Experimentally, Sb2S1.5Se1.5 (alloy, Pnma) has a band gap of 1.33 eV (nanostructure, optical absorption). With HSE06@PBE, we obtain for ordered Sb₂S₁.₅Se₁.₅ (Pmc2₁, #26) (+1.2% uniaxial strain along [001]) (remark: doubtful: the step to a band edge, which was taken from another method's bands, may not hold here) a theoretical smallest direct gap of 1.412 eV.